Computed values

Formula & Space group & System & observed & Method & Remark & Calculated smallest valence-to-conduction band gap at the same k-point [eV] \\
\hline
4H-silicon carbide & - & under biaxial strain of +4.5% in the (0001) plane & unstrained SiC (3C, F-43m): smallest direct gap = 6.0 eV (298 K) & HSE06@PBE & - & 4.071 \\
zinc-blende beryllium selenide & F$\bar{4}$3m & strained +3% in shear between [110] and [001] & unstrained BeSe (zincblende, F-43m): smallest direct gap = 5.5 eV (direct gap at zone centre) & DFT (PBE) & - & 4.059 \\
β-silicon nitride & - & - & Si3N4 (cubic spinel, Fd-3m): band gap = 4.8 eV (powder, soft X-ray absorption and emission spectroscopy) & hybrid DFT (HSE06) & - & 5.936 \\
macedonite (PTO) & - & biaxially strained by -3.6% in the (001) plane, cell otherwise fixed & - & hybrid DFT (HSE06) & - & 3.643 \\
hydrogen (H) & Cmmm & strained +1.5% in shear between [010] and [100] & H2 (solid, P63/mmc): optical gap = 10.9 eV (electronic excitation threshold at zero pressure) & GW (G0W0@LDA) & - & 14.71 \\
YGa3N4 & C2/m & - & - & DFT (PBE) & - & 1.075 \\
W3MoS8 & P-6m2 & -3% biaxial strain in the (0001) plane & Mo0.25W0.75S2 (alloy, P63/mmc): optical gap = 1.9 eV (1 layer, reflectance contrast at room temperature) & PBE0@PBE & - & 3.323 \\
Sn$_{3}$GeSi$_{2}$N$_{8}$ & Pm & -1.5% uniaxial deformation along [010] & - & DFT (PBE) & - & 1.058 \\
cesium bromide (CsBr) & Pm$\bar{3}$m & keeping the CsCl lattice & unstrained CsBr (Pm-3m): band gap = 7.3 eV & DFT (PBEsol) & - & 4.517 \\
double perovskite Ba$_{2}$YBiO$_{6}$ & - & - & - & DFT (PBE) & - & 1.961 \\
CsCl-type thallium(I) bromide & Pm$\bar{3}$m & keeping the TlI lattice & unstrained TlBr (Pm-3m): smallest direct gap = 3.05 eV (optical) & PW91 & - & 2.058 \\
tetragonal zirconium dioxide & - & biaxially strained by +3% in the (001) plane, cell otherwise fixed & ZrO2 (tetragonal, P42/nmc): smallest direct gap = 5.87 eV (film, nanostructure, 5 nm layers in Al2O3 nanolaminate, Al2O3 absorption subtracted, optical transmission and reflection) & DFT (PBE) & - & 3.662 \\
lithium aluminum oxide (LiAlO$_{2}$) & Cmmm & - & - & DFT (PBE) & - & 4.062 \\
indium aluminum arsenide In$_{2}$AlAs$_{3}$ & Imm2 & - & - & HSE06@PBE & - & 1.028 \\
Mg$_{2}$TiGeO$_{6}$ & R3 & - & - & r2SCAN0 & - & 6.332 \\
barium tin titanium oxide Ba$_{2}$SnTiO$_{6}$ & P4mm & - & - & PBEsol0 & - & 4.938 \\
tantalum niobium oxide TaNbO$_{5}$ & P2$_{1}$/m & under biaxial strain of -1.5% in the (001) plane & - & DFT (PBEsol) & - & 2.584 \\
zirconium molybdenum sulfide ZrMoS$_{4}$ & - & ultrathin sheet, ε$_{biax}$ = +2.4% in plane & - & DFT (PBEsol) & doubtful: the gap is so narrow that the bands may be crossed or inverted & 0.226 \\
rubidium telluride (Rb$_{2}$Te) & P6$_{3}$/mmc & at 1.5 GPa & - & hybrid DFT (HSE06) & - & 2.750 \\
GaP & R-3m & +3.6% biaxial strain in the (0001) plane & unstrained GaP (zincblende, F-43m): smallest direct gap = 2.78 eV (300 K, at zone centre) & DFT (r2SCAN) & - & 1.125 \\
B1 lithium fluoride & - & - & band gap = 13.6 eV (NaCl structure) & GW (G0W0@PBE) & - & 13.74 \\
chalcopyrite zinc germanium arsenide & - & under biaxial strain of -1.5% in the (110) plane & unstrained ZnGeAs2 (I-42d): band gap = 1.15 eV & HSE06@PBE & - & 0.999 \\
barium calcium hafnium oxide BaCaHf$_{2}$O$_{6}$ & P4/mmm & keeping the SrCaHf$_{2}$O$_{6}$ lattice & - & PBE0@PBE & - & 6.283 \\
HfZrSe4 & - & sheet, +2% biaxial strain in its plane & - & HSE06@PBE & - & 1.657 \\